DFT results

zinc indium telluride ZnIn2Te4 (I-4) / GW (G₀W₀@r2SCAN) / calculated bandgap 1.94 eV [experiment: band gap = 1.4 eV (roughly, a direct gap, at an unstated temperature, by optical absorption)]
sodium calcium uranium selenide Na2CaUSe4 (P2/m) / HSE06 / calculated bandgap 2.24 eV
AcBr2F (R3m) / HSE06 / calculated bandgap 5.33 eV
FeSeO4 (Cmcm) / HSE06 / calculated bandgap 2.63 eV